DFT results

Formula; Symmetry; Case; Functional; Result; expt.
trigonal HgCdTe2; P3m1, no. 156; under biaxial strain of +2% in the (0001) plane; TPSS; volume 37.4 Å³/atom; -
orthorhombic Ag2AuPd; Pmm2, no. 25; under biaxial strain of -2% in the (001) plane; DFT-PBEsol; volume 15.8 Å³/atom; -
face-centered cubic iridium; -; -; DFT (r2SCAN); "density of states within about 0.2 eV of the Fermi level 0.874 states/eV per atom; mean Fermi velocity 8.241 10⁵ m/s; shear modulus (Hill average) 233.0 GPa; Young's modulus (Hill average) 576.2 GPa; elastic constant C11 619.1 GPa; elastic constant C12 237.4 GPa"; shear modulus = 209.7 GPa, Young's modulus = 530 GPa, C11 = 599.47 GPa (single crystal, 298 K), C12 = 242 GPa (single crystal, 300 K)
trigonal Si2GeSn; P3m1, no. 156; under biaxial strain of -1.5% in the (0001) plane; DFT (LDA); computed band gap 0.00 eV; -